DFT results

monoclinic scandium zinc tin silicide (Sc₆Zn₆Sn₂Si) (space group C2/m) was studied in PET-OMat-S (machine-learned potential), where its isotropic aggregate VS equals 2.807 km/s and its θD from elastic constants equals 349.6 K.
trigonal cobalt platinum nickel silicide (CoPt₂Ni₂Si₄) (space group P3m1) was studied in DFT-PBEsol, where its mean density of states in a window of roughly ±0.2 eV centred on EF equals 0.476 states/eV per atom, its G_VRH equals 23.70 GPa, its Hill-averaged Young's modulus equals 67.63 GPa, its elastic tensor component C11 equals 235.3 GPa, its elastic tensor component C12 equals 136.0 GPa and its elastic tensor component C13 equals 99.87 GPa.
Neutral germanium on the sulfur site (site 4 of 4) in monoclinic KLaGeS₄ (space group P2₁) (28-atom host supercell, chemical potentials taken from the elemental phases) was studied in LAK (remark: doubtful: it includes the strain energy of another functional's geometry), where its formation energy equals 4.21 eV.
Within r²SCANh, a sulfur-on-chlorine substitution (site 3 of 3) in orthorhombic ordered ZnCl₁.₅Br₀.₅ (space group Pmm2) (on 1 of 12 sublattice sites) is found to have a calculated largest gap near EF of 2.421 eV, a calculated gap between the highest occupied and lowest unoccupied levels of 1.905 eV, a net spin magnetic moment per cell of 1 Bohr magnetons and a maximum local spin moment of 0.635 Bohr magnetons.
Within optB88-vdW, orthorhombic Ga₅N₃Se₂S (space group Pmm2) (remark: doubtful: it includes the strain energy of another functional's geometry) is found to have an excess enthalpy over a mechanical mixture of Pmm2 Ga₅N₃Se₃ and Pmm2 Ga₅N₃S₃ of 16.05 meV per atom.
Within DFT (LDA), orthorhombic Mg₃Al intermetallic (space group Fmmm) is found to have a mean density of states in a window of roughly ±0.4 eV centred on EF of 0.405 states/eV per atom.
The (112̄0) surface of rhombohedral yttrium bismuth telluride (Y₂BiTe) (space group R3̄m) (t_film = 8.7 Å) was studied in SG4 (remark: doubtful: it includes the strain energy of another functional's geometry), where its surface energy γ equals 0.92 J/m2.
Within DFT-PBEsol, Na6Np2O7N (space group P1) (far pair) is found to have a shortest N···N pair distance d_min of 3.943 angstrom.
Within HISS, trigonal CaMg₂P₂O₈ (space group P3̄) is found to have a conduction-band effective mass of 0.53 mₑ.
Within DFT-r2SCAN, orthorhombic AgSn₄ intermetallic (space group Ccce) is found to have an average volume per atom of 25.7 Å³ per atom.
The (010) surface of orthorhombic PrAuAl intermetallic (space group Pnma) (t_film = 4.5 Å) was studied in DFT-PBEsol, where its surface energy γ equals 1.26 J/m2.
Within r²SCAN+D3(BJ), a bromine-on-iodine substitution (2-fold site) in triclinic polonium tetraiodide (space group P1̄) (on 1 of 24 sublattice sites) is found to have a lattice parameter a of 7.401 angstrom, a b of 8.067 angstrom, a unit-cell parameter c of 8.083 angstrom, a mean distance between the dopant and its 2 nearest neighbours of 2.975 angstrom and a relative variation of the volume per atom of -0.648 %.
Within AM05, Bi substituting for Se (next to 1 Se) in LaSe2 (space group P21/c) (1 in 16) (remark: doubtful: it includes the strain energy of another functional's geometry) is found to have an energy of substitution of 1.03 eV.
Within DFT-r2SCAN, Cu2Bi2HfO4SeS (space group Cmcm) (remark: doubtful) is found to have a harmonic average of the effective mass of holes over crystal directions of 0.781 mₑ.
Within DFT-HSE06, monoclinic silver bismuth fluoride (AgBi₂F₈) (space group C2/m) (remark: doubtful: the average over energy may be far from the value at the Fermi level itself, and can even change the other way) is found to have a mean density of states in a window of roughly ±0.4 eV centred on EF of 0.102 states/eV per atom.
The (001) surface of SrIn2I4 (space group C2/m) (16.4 Å film) was studied in DFT-PBEsol, where its surface energy γ equals 0.06 J/m2.
Within PET-OMat-S (machine-learned potential), a tin-on-niobium substitution (6-fold site) in orthorhombic barium niobium oxide (Ba₂Nb₂O₇) (space group Cmc2₁) (on 1 of 8 sublattice sites) is found to have an energy of substitution of 5.18 eV.
cubic LaYAgZn intermetallic (space group F4̄3m) was studied in DFT-PBEsol, where its bulk modulus equals 62 GPa.
A bromine-on-oxygen substitution (2-fold site) in rhombohedral YC₃O₆H₃ (space group R3m) (on 1 of 12 sublattice sites) was studied in DFT-r2SCAN, where its net spin magnetic moment per cell equals 1 Bohr magnetons.
monoclinic Cd₅Pb₃Sn₂Se₄Te₆ (space group C2) was studied in DFT (LDA) (remark: doubtful: it includes the strain energy of another functional's geometry), where its formation enthalpy equals -0.31 eV per atom.
Within optB88-vdW, a selenium-on-aluminum substitution in cubic double perovskite strontium aluminum niobate (on 1 of 4 sublattice sites) (remark: doubtful: it includes the strain energy of another functional's geometry) is found to have an energy of substitution of 10.13 eV.
Within DFT-PBEsol, CdIn4Sb4S (space group R3m) is found to have an average volume per atom of 32.8 Å³ per atom.
Within r²SCAN+D3(BJ)-ATM, a neutral vacant fluorine site in a sheet of ZrP₂O₆F₂ (33-atom host supercell, chemical potentials taken from the elemental phases) is found to have a formation energy of 5.42 eV.
B substituting for Se in Ti5Se4 (space group I4/m) (1 in 12) was studied in DFT-HSE06, where its mean density of states in a window of roughly ±0.4 eV centred on EF equals 0.561 states/eV per atom.
cubic titanium ruthenium boride (Ti₂Ru₆B) (space group Fm3̄m) was studied in DFT-PBEsol, where its average volume per atom equals 13.2 Å³ per atom.
Within DFT-r2SCAN, S substituting for Se in a sheet of Ta2BSe2 (1 in 14) (remark: doubtful) is found to have an electron work function of 5.27 eV.
Within DFT-r2SCAN, a neutral vacant yttrium site in tetragonal Ca₂YAg intermetallic (space group P4mm) (32 atoms per supercell) is found to have an average displacement of first-nearest-neighbor atoms away from the defect site of 0.225 angstrom and a maximum atomic displacement in the host lattice of 3.004 angstrom.
A bismuth-on-platinum substitution in L12 TiPt₃ (on 1 of 24 sublattice sites) was studied in DFT-HSE06, where its energy of substitution equals 4.25 eV.
As measured, HfS0.5Se1.5 (alloy, P-3m1) has a band gap of 1.35 eV (300 K, optical absorption edge). Within rev-vdW-DF2, trigonal ordered HfS₀.₅Se₁.₅ (space group P3m1) is found to have a calculated largest gap near EF of 0.344 eV and a calculated gap between the highest occupied and lowest unoccupied levels of 0.344 eV.
A copper-on-germanium substitution in ilmenite-type zinc metagermanate (on 1 of 8 sublattice sites) was studied in DFT-r2SCAN, where its calculated largest gap near EF equals 1.884 eV and its calculated gap between the highest occupied and lowest unoccupied levels equals 0.000 eV.
tetragonal Pd₇ZnAs₂Te₂ (space group I4/mmm) was studied in DFT (LDA), where its mean density of states in a window of roughly ±0.4 eV centred on EF equals 0.420 states/eV per atom.
In experiments on undoped SrO (Fm-3m), the band gap is 6.0 eV. Rh substituting for Sr in rock-salt SrO (space group Fm-3m) (1 in 27) was studied in DFT-PBEsol (remark: doubtful), where its calculated largest gap near EF equals 0.917 eV.